Computed values

tetragonal SrCaGaSbO6 in I-4 was studied in PBEsol (remark: doubtful), where its direction-averaged hole mass mh (harmonic mean) equals 1.455 mₑ.
Within PBE, rhombohedral IGZO (InGaZnO4) in R3m (-0.8% biaxial strain in the (0001) plane) (remark: doubtful) is found to have a direction-averaged hole mass mh (harmonic mean) of 1.009 mₑ.
wurtzite MgO in P63mc was studied in PBE0, where its computed VBM–CBM gap equals 5.72 eV. As measured, MgO (Fm-3m) has a band gap of 7.83 eV.
AgIn3 in I4/mmm was studied in LDA, where its average DOS within approximately ±0.2 eV of the Fermi level equals 0.409 states/eV per atom and its average vF equals 12.79 10⁵ m/s.
InScN2 in Cm (on the lattice of InGaN2) was studied in PBEsol, where its mean nearest-neighbour distance equals 2.033 Å and its ⟨d⟩ from the Sc site to its 4 NNs equals 2.021 Å.
tetragonal Hf3Ti5N8 in P4mm was studied in BLYP, where its average DOS within approximately ±0.4 eV of the Fermi level equals 0.419 states/eV per atom.
Within PBEsol, hexagonal Ag2In in P63/mmc is found to have an average volume per atom of 18.4 Å^3/atom.
rhombohedral KScO2 in R-3m (-0.8% biaxial strain in the (0001) plane) was studied in PBE, where its softest optical mode frequency at q = 0 (negative if unstable) equals 120.9 1/cm.
CdSb in Pbca was studied in PBE, where its mass density equals 6.421 g/cm3, its mean nearest-neighbour distance equals 2.855 Å, its a equals 6.598 Å, its lattice parameter b equals 8.417 Å, its unit-cell parameter c equals 8.724 Å and its ⟨d⟩ from the Sb site to its 5 NNs equals 2.944 Å. Experiment gives it a density of 6.92 g/cm³ (300 K) and a = 6.471 Å (286 K, on the paper's own axes).
tetragonal LuVS4 in I41/amd was studied in HSE06, where its computed minimum direct band gap equals 1.490 eV.
rocksalt lanthanum arsenide in Fm-3m (at 2 GPa) was studied in PET-OMat-S (machine-learned potential), where its average volume per atom equals 28.8 Å^3/atom. Experimentally, LaAs (Fm-3m) at ambient pressure has a volume of 29.09 Å³/atom (diffraction).
PbH4 in Cmcm was studied in PBEsol, where its average DOS within approximately ±0.2 eV of the Fermi level equals 0.186 states/eV per atom.
Within LDA, trigonal In6As5Sb in P3m1 (-4.5% biaxial strain in the (11-20) plane) is found to have a computed VBM–CBM gap of 0.00 eV.
A sheet of NbSSe was studied in r²SCAN (remark: doubtful), where its vacuum work function equals 6.00 eV.
orthorhombic InGa2As3 in Imm2 was studied in PBEsol, where its softest optical mode frequency at q = 0 (negative if unstable) equals 56.82 1/cm.
Within PET-OMAD-S (machine-learned potential), rhombohedral TiVMoC2 in R3m is found to have an average volume per atom of 10.9 Å^3/atom.